* orthorhombic vanadium(III) oxide chloride [#59]: HSE06+D3 formation energy -2.29 eV/atom [expt.: formation enthalpy = -607 kJ/mol (298.15 K)]
* MgZn2-type HfMn2: MS2 formation energy -0.22 eV/atom [expt.: formation enthalpy = -60.9 kJ/mol (powder, high-temperature direct synthesis calorimetry)]
* tetragonal trinickel phosphide [#82]: r2SCAN+D3 formation energy -0.47 eV/atom [expt.: formation enthalpy = -50.2 kcal/mol (298 K)]
* orthorhombic lanthanum scandate [#62]: HSEsol formation energy -3.78 eV/atom
* Re4Si7 [Cm]: vdW-DF2 formation energy -0.04 eV/atom
* TaFe2 [P63/mmc]: PBE0 formation energy -0.02 eV/atom [expt.: formation enthalpy = -13.8 kcal/mol, or -0.199 eV/atom (298 K)]
* tetragonal sodium thioantimonate [#114]: r2SCAN+D4 formation energy -0.94 eV/atom
* monoclinic MoO2 [P21/c]: PBE+U formation energy -2.06 eV/atom [expt.: formation enthalpy = -139.5 kcal/mol (298 K)]
* grossite CA2: rev-vdW-DF2 formation energy -3.22 eV/atom [expt.: formation enthalpy = -3992.8 kJ/mol (298 K)]
* hexagonal ReB2 [P63/mmc]: MACE-MPA-0 (a learned potential that was trained on PBE), at its own relaxed structure and not DFT's formation energy -0.44 eV/atom
* B2 YMg [Pm-3m]: DFT (LDA) formation energy -0.11 eV/atom [expt.: formation enthalpy = -25.2 kJ/mol (powder)]
* Ba2ZnWO6 [Fm-3m]: DFT-r2SCAN formation energy -2.67 eV/atom
* alpha-BeCl2 [Ibam]: revPBE (remark: it relaxed far from the starting structure) formation energy -1.43 eV/atom [expt.: formation enthalpy = -494 kJ/mol (SiS2 type)]
* L21 Ni2TiSn: vdW-DF3-opt2 formation energy -0.46 eV/atom [expt.: formation enthalpy = -187 kJ/mol (298 K, direct reaction calorimetry)]
* W10O29 [P2/m]: HSEsol formation energy -2.17 eV/atom [expt.: formation enthalpy = -16200 kJ/mol for W20O58 (monoclinic)]
* GdRh2 [Fd-3m]: vdW-DF3-opt2 formation energy -0.73 eV/atom [expt.: formation enthalpy = -196.2 kJ/mol (powder, direct synthesis calorimetry)]
* antifluorite sodium selenide: DFT-HSE06 formation energy -1.18 eV/atom [expt.: formation enthalpy = -1.18 eV/atom (298 K, thermochemical tables)]
* HfB2O5 [P21/c]: revPBE+D3 formation energy -2.74 eV/atom
* Tl3CuNb2Se12 [P21/c]: LAK formation energy -0.55 eV/atom
* BaAl4Se7 [Pc]: r2SCAN+rVV10 formation energy -1.29 eV/atom
* orthorhombic Rb(H2SeO3)(HSeO3) [#19]: DFT-PBEsol formation energy -1.13 eV/atom
* C15 ScNi2: optB88-vdW formation energy -0.57 eV/atom [expt.: formation enthalpy = -129 kJ/mol (powder, direct synthesis calorimetry)]
* orthorhombic bismuth oxide iodate [#29]: DFT-r2SCAN formation energy -0.81 eV/atom
* cubic HfRh3 [#221]: LAK formation energy -0.75 eV/atom
* rhombohedral potassium magnesium carbonate [#166]: DFT-r2SCAN formation energy -2.06 eV/atom
* barium gadolinium niobate double perovskite [#87]: revPBE+D3 formation energy -3.05 eV/atom
* B2 HfCo [Pm-3m]: HSE06, corrected for spin-orbit coupling formation energy -0.51 eV/atom [expt.: formation enthalpy = -85.7 kJ/mol (by direct synthesis calorimetry)]
* orthorhombic BiMn2O5 [#55]: optB86b-vdW formation energy -1.77 eV/atom
* YAG (yttrium aluminum garnet) [#230]: revTPSS formation energy -3.34 eV/atom [expt.: formation enthalpy = -7177 kJ/mol (298 K, calorimetry)]
* orthorhombic BeSiN2 [Pna21]: vdW-DF2 formation energy -1.22 eV/atom
* NaCl-type ytterbium arsenide: vdW-DF-cx formation energy -1.21 eV/atom [expt.: formation enthalpy = -61.8 kcal/mol, or -1.34 eV/atom (NaCl structure)]
* monoclinic Pb3Bi(PO4)3 [#9]: rVV10 formation energy -2.01 eV/atom